First-principles data

| crystal | space group | experiment | theory | result |
|---|---|---|---|---|
| YHf₃TiRu₅ | R3m | - | r²SCAN | V/N 16.9 A^3/atom |
| Ti2CF2 | R-3m | - | r2SCAN+rVV10 | barrier height for layer gliding 3.26 meV/Å^2; energy barrier for interlayer sliding at the more resistant gap if two exist 3.26 meV/Å^2 |
| indium antimonide-IV | Cmcm | InSb (F-43m): formation enthalpy = -7.44 kcal/mol (298 K) | r2SCAN+rVV10 | E_f -0.07 eV per atom |
| In₃Al₃SiS₈ | P222 | - | GGA-PBEsol | E_f -0.75 eV per atom |
| germanium arsenide (GeAs) | C2/m | GeAs (monoclinic layered, C2/m): band gap = 0.8 eV (single crystal, 77 K, scanning tunnelling spectroscopy) | r2SCANh | calculated band gap 1.61 eV |
| Hf₄Pb₂C₃ | R-3m | - | r²SCAN | crystallographic density Dx 12.26 g/cc; decomposition energy (negative if stable) 51 meV per atom; atomisation energy per atom 6.77 eV per atom; density of states at the Fermi level 0.48 per eV per atom |
| RaHfN₂ | I-42d | - | r²SCAN | E_f -1.41 eV per atom |
| MgAl₂Ge₂ (01-13) | P-3m1 | - | r²SCAN | surface energy γ 0.87 J/m² |
| Co₃RhSn₄ | P-62m | - | r²SCAN | crystallographic density Dx 8.80 g/cc; decomposition energy (negative if stable) 76 meV per atom; atomisation energy per atom 4.16 eV per atom; density of states at the Fermi level 0.35 per eV per atom |
| Ba₄As₂Se | Pbam | - | r²SCAN | V/N 39.5 A^3/atom |
| ZrOSe (001) | P4/nmm | - | r²SCAN | surface energy γ 0.13 J/m² |
| Zr₄Mn₃Fe₃Co₂ | R-3m | - | r²SCAN | magnetization M 1.22 μB per atom |